We ran PET-MAD-S 1.6 (machine-learned potential) on Sn$_{4}$Te$_{5}$S [C2/m] (remark: doubtful: it relaxed to a cell whose proportions differ from the given one's by over 8%) and found that its bulk elastic modulus is 28 GPa.

When Ta$_{4}$ReWTiMn [Pmm2] is calculated with PBEsol, the E$_{f}$ is -0.17 eV atom⁻¹.

We ran HSE06+D3 on C4H9PO4Se [Pc] (at 4 GPa) and found that its volume per atom is 8.9 Å^3/atom.

When MgNiC$_{2}$ [P4/nmm] is calculated with HSE06, the E$_{f}$ is 0.24 eV atom⁻¹.

We ran optPBE-vdW on NiRuF$_{6}$ [P312] and found that its total magnetic moment per atom is 0.50 μB per atom.

When C6Cl2N2S4 [P21/c] (at 2 GPa) is calculated with HSE06+D3(BJ), the calculated band-gap energy is 1.08 eV.

We ran SCAN on cotunnite HfO$_{2}$ [Pnma] (+2% [010] uniaxial strain) and found that its median photon energy hν for optical transitions is 9.352 eV.

We ran r²SCAN on Sr$_{2}$Au$_{6}$In [Fm$\bar{3}$m] (under an applied pressure of 1.5 GPa) and found that its mean density of states in a window of roughly ±0.2 eV centred on E$_{F}$ is 0.225 states/eV per atom.

When FePtNi4 [C2/m] is calculated with MACE-MPA-0 (machine-learned potential), the volume per atom is 12.0 Å^3/atom.

We ran rMS-RPBEl on Cu2NiSn [P4/mmm] and found that its mean density of states in a window of roughly ±0.2 eV centred on E$_{F}$ is 0.435 states/eV per atom and its average Fermi velocity is 7.151 10⁵ m/s.

We ran r²SCAN on Mn$_{2}$Ga$_{2}$AlIn [Cm] and found that its mean density of states in a window of roughly ±0.4 eV centred on E$_{F}$ is 0.479 states/eV per atom, its spin polarization near E$_{F}$ is -22.36 % and its max. atomic spin moment m$_{s}$ is 2.859 Bohr magnetons.

When C$_{10}$H$_{11}$NTe [P$\bar{1}$] (under an applied pressure of 4 GPa) is calculated with r2SCAN+D4+SOC, the volume per atom is 8.6 Å^3/atom. In the lab, C10H11NTe (P-1) at ambient pressure shows a volume of 11.24 Å³/atom (294 K, diffraction).

When RbLi2CrO4 [I-42m] (no spin) is calculated with PBEsol, the volume per atom is 13.0 Å^3/atom.

We ran r²SCAN on M'-LuTaO$_{4}$ and found that its hole effective mass (harmonic mean over directions) is 2.019 m₀ and its median photon energy hν for optical transitions is 9.289 eV.

We ran r²SCAN on Sr$_{2}$Cr$_{2}$O$_{5}$ [Pmmm] (ferromagnetically ordered) (remark: doubtful: the run may have ended in a false, metastable or unconverged electronic or spin state) and found that its total magnetic moment per atom is 0.58 μB per atom.

When CaAl$_{2}$As$_{2}$ [P6$_{3}$/mmc] is calculated with r²SCAN, the mass density is 3.483 g/cm3, the average nearest-neighbor distance is 2.613 Å, the a is 3.966 Å, the lattice constant c is 17.07 Å and the mean distance between the aluminum site and the 4 closest atoms is 2.531 Å.

We ran TASK on ZrNiAs [Cmcm] (-1.6% (001) biaxial strain) and found that its mean density of states in a window of roughly ±0.2 eV centred on E$_{F}$ is 0.558 states/eV per atom.

When Ti$_{2}$Ni$_{4}$ZnAl [P$\bar{3}$m1] is calculated with SevenNet-0 (machine-learned potential) (remark: without LO-TO splitting), the ω$_{max}$(Γ) is 332 cm⁻¹.

We ran PET-OMat-S (machine-learned potential) on TaNb$_{2}$CrN$_{4}$ [R3m] and found that its bulk elastic modulus is 266 GPa.

When CdClI [P21/m] is calculated with TASK, the calculated E$_{g}$ (direct) is 4.177 eV.

When Ag$_{3}$P$_{11}$ [Cm] (+2% (100) biaxial strain) is calculated with r²SCAN, the E$_{onset}$ (α = 10 μm⁻¹) is 2.001 eV, the R(589 nm) is 37.41 %, the refractive index n (λ = 589 nm) is 4.056, the k at 589 nm is 0.601, the refractive index n (λ = 193 nm) is 1.865 and the k at 193 nm is 2.090.

When CrO [P4$_{2}$/mmc] (-2.4% biaxial strain in (001), no Poisson relaxation) is calculated with TASK, the total magnetic moment per atom is 0.00 μB per atom.

We ran r²SCAN on RbGeBiI$_{6}$ [P312] and found that its E$_{f}$ is -0.87 eV atom⁻¹.

We ran HSE06+D3 on CB$_{4}$Cl$_{6}$O [R3m] (remark: without LO-TO splitting) and found that its ω$_{max}$(Γ) is 2250 cm⁻¹.

When BaMn$_{2}$NP [Cmcm] is calculated with r²SCAN (remark: not the ground state; doubtful: it relaxed to a cell whose proportions differ from the given one's by over 8%), the total magnetic moment per atom is 1.93 μB per atom.

When Fe$_{4}$ZnGa$_{3}$ [R$\bar{3}$m] (-0.8% [1$\bar{1}$00] uniaxial strain) is calculated with HISS (remark: doubtful: the run may have ended in a false, metastable or unconverged electronic or spin state), the total magnetic moment per atom is 1.35 μB per atom.

When Ta$_{2}$RuC [P6$_{3}$/mmc] (under an applied pressure of 15 GPa) is calculated with r²SCAN, the mean density of states in a window of roughly ±0.2 eV centred on E$_{F}$ is 0.518 states/eV per atom.

When SbGaO$_{3}$ [Pnma] is calculated with PBEsol, the calculated band-gap energy is 2.11 eV.

When CaFeSb$_{2}$ [P4/nmm] is calculated with MS-B86bl, the volume per atom is 24.5 Å^3/atom.

We ran PET-MAD-S 1.6+D3(BJ) (machine-learned potential) on La$_{2}$GeCl$_{2}$ [R$\bar{3}$m] (+2.4% (0001) biaxial strain) and found that its volume per atom is 30.6 Å^3/atom.

When CuV$_{3}$O$_{8}$ [C2/m] is calculated with PBEsol (remark: doubtful: the result may have an error that comes from the set-up or the analysis), the total magnetic moment per atom is 0.00 μB per atom.

When BiAs$_{2}$PSe$_{2}$Te$_{4}$ [Pm] is calculated with r2SCAN+rVV10, the calculated band-gap energy is 0.25 eV.